Li4Ca3Si2N6 [C2/m] by DFT (r2SCAN) -> a-axis lattice constant 5.776 Å, lattice constant b 9.677 Å, length of lattice vector c 5.959 Å; vs experimental value: a = 5.787 Å (single crystal, 295 K, single-crystal X-ray diffraction, on the paper's own axes)
orthorhombic Sr3Al2Sn2 [No. 71] by DFT (r2SCAN) -> a-axis lattice constant 4.494 Å, lattice constant b 4.986 Å, length of lattice vector c 19.94 Å, density 4.120 g/cc, average nearest-neighbor distance 2.997 Å, shortest interatomic distance d_min 2.526 Å; vs experimental value: a = 4.465, b = 4.944, c = 19.795 Å (diffraction, on the paper's own axes)